{"compound": "Zn2SSe", "space_group": "P-4m2", "method": "MACE-MPA-0 (machine-learned potential)", "shear modulus (Hill average) [GPa]": 28.44, "Young's modulus (Hill average) [GPa]": 74.06, "elastic constant C11 [GPa]": 109.6, "elastic constant C12 [GPa]": 27.64, "elastic constant C13 [GPa]": 51.20, "elastic constant C33 [GPa]": 82.41}
{"compound": "Ga3AsSb2", "space_group": "I-4m2", "system": "fixed In3AsSb2 cell", "method": "DFT (LDA)", "remark": "doubtful", "shear modulus (Hill average) [GPa]": 23.87, "Young's modulus (Hill average) [GPa]": 50.74, "elastic constant C11 [GPa]": 52.02, "elastic constant C12 [GPa]": 0.36, "elastic constant C13 [GPa]": 5.45, "elastic constant C33 [GPa]": 47.51}
{"compound": "Zn4GeSiO8", "space_group": "I-4", "method": "SevenNet-l3i5+D3(BJ) (machine-learned potential)", "shear modulus (Hill average) [GPa]": 39.56, "Young's modulus (Hill average) [GPa]": 107.3, "elastic constant C11 [GPa]": 150.7, "elastic constant C12 [GPa]": 109.6, "elastic constant C13 [GPa]": 109.4, "elastic constant C33 [GPa]": 166.4}
{"compound": "TaNbSb2", "space_group": "Imm2", "method": "DFT (LDA)", "remark": "doubtful", "shear modulus (Hill average) [GPa]": 65.25, "Young's modulus (Hill average) [GPa]": 171.0, "Poisson's ratio (Hill average)": 0.310, "longitudinal speed of sound in a polycrystal [km/s]": 4.743, "transverse speed of sound in a polycrystal [km/s]": 2.488, "elastic Debye temperature [K]": 303.3}
{"compound": "LaSbRu2O6", "space_group": "R3", "method": "MACE-MPA-0 (machine-learned potential)", "shear modulus (Hill average) [GPa]": 34.96, "Young's modulus (Hill average) [GPa]": 96.54, "elastic constant C11 [GPa]": 224.0, "elastic constant C12 [GPa]": 168.0, "elastic constant C13 [GPa]": 102.9, "elastic constant C33 [GPa]": 128.2}
{"compound": "SrCaCu2O4", "space_group": "P4/mmm", "method": "MACE-MPA-0 (machine-learned potential)", "shear modulus (Hill average) [GPa]": 63.49, "Young's modulus (Hill average) [GPa]": 160.4, "elastic constant C11 [GPa]": 250.2, "elastic constant C12 [GPa]": 122.2, "elastic constant C13 [GPa]": 36.42, "elastic constant C33 [GPa]": 172.4}
{"compound": "SnCSi6", "space_group": "P-42m", "method": "SevenNet-l3i5 (machine-learned potential)", "shear modulus (Hill average) [GPa]": 36.09, "Young's modulus (Hill average) [GPa]": 95.74, "elastic constant C11 [GPa]": 130.1, "elastic constant C12 [GPa]": 74.78, "elastic constant C13 [GPa]": 74.67, "elastic constant C33 [GPa]": 119.2}
{"compound": "HgCdSeTe", "space_group": "R3m", "method": "DFT-PBE", "remark": "doubtful", "shear modulus (Hill average) [GPa]": 12.77, "Young's modulus (Hill average) [GPa]": 34.50, "elastic constant C11 [GPa]": 59.56, "elastic constant C12 [GPa]": 31.34, "elastic constant C13 [GPa]": 25.17, "elastic constant C33 [GPa]": 64.06}
{"compound": "CoPtSi2", "space_group": "P21", "method": "MACE-MPA-0 (machine-learned potential)", "shear modulus (Hill average) [GPa]": 43.82, "Young's modulus (Hill average) [GPa]": 122.8, "Poisson's ratio (Hill average)": 0.401, "longitudinal speed of sound in a polycrystal [km/s]": 5.107, "transverse speed of sound in a polycrystal [km/s]": 2.075, "elastic Debye temperature [K]": 300.1}
{"compound": "LiAgCl2", "space_group": "P4/mmm", "method": "PET-MAD-S 1.6 (machine-learned potential)", "shear modulus (Hill average) [GPa]": 12.77, "Young's modulus (Hill average) [GPa]": 34.81, "elastic constant C11 [GPa]": 59.08, "elastic constant C12 [GPa]": 38.00, "elastic constant C13 [GPa]": 30.69, "elastic constant C33 [GPa]": 64.47}
{"compound": "R8 Ge", "method": "PET-MAD-S 1.6 (machine-learned potential)", "shear modulus (Hill average) [GPa]": 42.45, "Young's modulus (Hill average) [GPa]": 102.7, "energy relative to the P63/mmc structure [meV/atom]": 179.3, "Poisson's ratio (Hill average)": 0.210, "Vickers hardness (empirical estimate) [GPa]": 6.410, "longitudinal speed of sound in a polycrystal [km/s]": 4.479, "experiment": "Ge (Fd-3m): shear modulus 53.82 GPa (298 K, quasi-isotropic), Young's modulus 128 GPa, microindentation hardness 800 kgf/mm² (single crystal), longitudinal speed of sound 5400 m/s, or 5.4 km/s (low frequency); Ge (cubic, Fd-3m): Poisson's ratio 0.278"}
{"compound": "GaP", "method": "DFT-PBEsol", "shear modulus (Hill average) [GPa]": 53.54, "Young's modulus (Hill average) [GPa]": 132.9, "elastic constant C11 [GPa]": 135.4, "elastic constant C12 [GPa]": 60.44, "elastic constant C44 [GPa]": 67.95, "experiment": "shear modulus 56.5 GPa, Young's modulus 140 GPa, C11 141.2 GPa (zincblende, single crystal, 300 K, n-type, 1-8e16 cm-3), C12 62.53 GPa (zincblende, single crystal, 300 K, n-type, 1-8e16 cm-3), C44 70 GPa"}
{"compound": "In2AlAsSb2", "space_group": "I-4m2", "method": "PET-MAD-S 1.6 (machine-learned potential)", "shear modulus (Hill average) [GPa]": 22.89, "Young's modulus (Hill average) [GPa]": 59.40, "elastic constant C11 [GPa]": 83.31, "elastic constant C12 [GPa]": 23.33, "elastic constant C13 [GPa]": 39.51, "elastic constant C33 [GPa]": 68.51}
{"compound": "Cr3Fe3Sn2", "space_group": "Amm2", "method": "SevenNet-l3i5 (machine-learned potential)", "shear modulus (Hill average) [GPa]": 43.90, "Young's modulus (Hill average) [GPa]": 121.2}
{"compound": "wurtzite CdTe", "space_group": "P63mc", "method": "Stillinger-Weber (force field)", "shear modulus (Hill average) [GPa]": 19.94, "Young's modulus (Hill average) [GPa]": 51.75, "elastic constant C11 [GPa]": 70.56, "elastic constant C12 [GPa]": 30.33, "elastic constant C13 [GPa]": 26.96, "elastic constant C33 [GPa]": 73.84, "experiment": "CdTe (F-43m): shear modulus 14.2 GPa, Young's modulus 38 GPa (polycrystal, 298 K)"}
{"compound": "BaSrHf2O6", "space_group": "Fm-3m", "method": "SevenNet-l3i5 (machine-learned potential)", "shear modulus (Hill average) [GPa]": 97.89, "Young's modulus (Hill average) [GPa]": 244.2, "elastic constant C11 [GPa]": 322.5, "elastic constant C12 [GPa]": 80.02, "elastic constant C44 [GPa]": 84.81, "Poisson's ratio (Hill average)": 0.247}
{"compound": "MoSn3S8", "space_group": "R-3m", "method": "PET-OMat-S (machine-learned potential)", "remark": "not the ground state", "shear modulus (Hill average) [GPa]": 22.18, "Young's modulus (Hill average) [GPa]": 54.33, "elastic constant C11 [GPa]": 58.37, "elastic constant C12 [GPa]": 17.57, "elastic constant C13 [GPa]": 15.96, "elastic constant C33 [GPa]": 83.56}
{"compound": "Hf3Zr3AlPb", "space_group": "R-3", "method": "SevenNet-l3i5 (machine-learned potential)", "shear modulus (Hill average) [GPa]": 23.36, "Young's modulus (Hill average) [GPa]": 65.06, "elastic constant C11 [GPa]": 130.9, "elastic constant C12 [GPa]": 80.19, "elastic constant C13 [GPa]": 91.32, "elastic constant C33 [GPa]": 119.1}
{"compound": "ReMoO6", "space_group": "P6/mmm", "method": "PET-OMat-S (machine-learned potential)", "shear modulus (Hill average) [GPa]": 103.9, "Young's modulus (Hill average) [GPa]": 258.0, "energy relative to the Cmmm order [meV/atom]": -0.806}
{"compound": "AuAgPd2In2", "space_group": "P-6m2", "method": "PET-OMat-S (machine-learned potential)", "shear modulus (Hill average) [GPa]": 13.05, "Young's modulus (Hill average) [GPa]": 37.55, "elastic constant C11 [GPa]": 145.4, "elastic constant C12 [GPa]": 132.3, "elastic constant C13 [GPa]": 52.54, "elastic constant C33 [GPa]": 163.1}
{"compound": "Gd3CeO4", "space_group": "Amm2", "method": "SevenNet-0 (machine-learned potential)", "shear modulus (Hill average) [GPa]": 19.96, "Young's modulus (Hill average) [GPa]": 56.09}
{"compound": "Sn3Si", "space_group": "P-4m2", "method": "DFT-PBEsol", "shear modulus (Hill average) [GPa]": 26.81, "Young's modulus (Hill average) [GPa]": 68.17, "elastic constant C11 [GPa]": 87.88, "elastic constant C12 [GPa]": 24.41, "elastic constant C13 [GPa]": 36.52, "elastic constant C33 [GPa]": 76.72}
{"compound": "KSc2AgTe4", "space_group": "P2/m", "method": "PET-MAD-S 1.6 (machine-learned potential)", "shear modulus (Hill average) [GPa]": 13.22, "Young's modulus (Hill average) [GPa]": 35.38}
{"compound": "AlNbO4", "space_group": "P2/c", "method": "DFT-PBEsol", "shear modulus (Hill average) [GPa]": 91.96, "Young's modulus (Hill average) [GPa]": 240.9, "Poisson's ratio (Hill average)": 0.310, "longitudinal speed of sound in a polycrystal [km/s]": 8.102, "transverse speed of sound in a polycrystal [km/s]": 4.254}
{"compound": "Hg6SeSTe4", "space_group": "C222", "method": "PET-MAD-S 1.6+D3(BJ) (machine-learned potential)", "shear modulus (Hill average) [GPa]": 11.66, "Young's modulus (Hill average) [GPa]": 32.16, "Poisson's ratio (Hill average)": 0.379, "longitudinal speed of sound in a polycrystal [km/s]": 2.764, "transverse speed of sound in a polycrystal [km/s]": 1.221, "elastic Debye temperature [K]": 128.8}
{"compound": "SnSiN2O", "space_group": "Cc", "method": "DFT-PBE", "shear modulus (Hill average) [GPa]": 49.40, "Young's modulus (Hill average) [GPa]": 121.2, "Poisson's ratio (Hill average)": 0.227, "longitudinal speed of sound in a polycrystal [km/s]": 5.808, "transverse speed of sound in a polycrystal [km/s]": 3.452}
{"compound": "CoRhAl2", "space_group": "P4/mmm", "method": "PET-OMat-S (machine-learned potential)", "shear modulus (Hill average) [GPa]": 86.72, "Young's modulus (Hill average) [GPa]": 224.0, "elastic constant C11 [GPa]": 315.2, "elastic constant C12 [GPa]": 77.01, "elastic constant C13 [GPa]": 144.8, "elastic constant C33 [GPa]": 250.4}
{"compound": "Al3AsBi2", "space_group": "P3m1", "method": "DFT-PBEsol", "shear modulus (Hill average) [GPa]": 25.19, "Young's modulus (Hill average) [GPa]": 64.66, "elastic constant C11 [GPa]": 86.31, "elastic constant C12 [GPa]": 34.46, "elastic constant C13 [GPa]": 26.96, "elastic constant C33 [GPa]": 98.44}
{"compound": "Sr2CaGa3Si3H3", "space_group": "R3", "method": "DFT-PBEsol", "shear modulus (Hill average) [GPa]": 45.06, "Young's modulus (Hill average) [GPa]": 106.9, "elastic constant C11 [GPa]": 156.9, "elastic constant C12 [GPa]": 39.80, "elastic constant C13 [GPa]": 24.43}
{"compound": "LiAl3", "space_group": "I4/mmm", "method": "MACE-MPA-0 (machine-learned potential)", "shear modulus (Hill average) [GPa]": 26.42, "Young's modulus (Hill average) [GPa]": 69.21, "elastic constant C11 [GPa]": 96.66, "elastic constant C12 [GPa]": 40.89, "elastic constant C13 [GPa]": 44.25, "elastic constant C33 [GPa]": 94.47}
{"compound": "rock-salt CdS", "method": "DFT-PBE", "shear modulus (Hill average) [GPa]": 33.97, "Young's modulus (Hill average) [GPa]": 88.19, "energy relative to the wurtzite structure [meV/atom]": 140.9, "Poisson's ratio (Hill average)": 0.298, "longitudinal speed of sound in a polycrystal [km/s]": 4.510, "experiment": "CdS (P63mc): shear modulus 15 GPa, Poisson's ratio 0.38, longitudinal speed of sound 4.25 km/s (single crystal, low temperature, resonant Brillouin scattering); CdS (hexagonal, P63mc): Young's modulus 42 GPa (293 K, polycrystal average from single-crystal data)"}
{"compound": "GaN", "method": "DFT-PBEsol", "shear modulus (Hill average) [GPa]": 108.2, "Young's modulus (Hill average) [GPa]": 272.6, "elastic constant C11 [GPa]": 346.2, "elastic constant C12 [GPa]": 127.5, "elastic constant C13 [GPa]": 91.79, "experiment": "shear modulus 121 GPa (hexagonal, Voigt average of measured single-crystal stiffnesses), Young's modulus 308 GPa (single crystal), C11 390 GPa (single crystal, 300 K), C12 145 GPa (wurtzite), C13 106 GPa (wurtzite, single crystal, bulk)"}